## tetragonal SrTa2H7 in I41md, (112) surface
r2SCAN results
specific surface energy: 1.00 J/m^2

## diamond-cubic Ge in Fd-3m
r2SCAN results
mean atomic volume: 22.8 Å^3/atom
measured: volume = 22.63 Å³/atom (298 K, diffraction)

## Al2GeS in I-42d, (102) surface
r2SCAN+rVV10 results
specific surface energy: 0.94 J/m^2

## tetragonal ZnAl2SiN4 in I-42m
r2SCAN results
D_calc: 4.09 g/cc
E_hull (compound itself excluded from the hull): 8 meV atom⁻¹
E_coh per atom: 5.35 eV atom⁻¹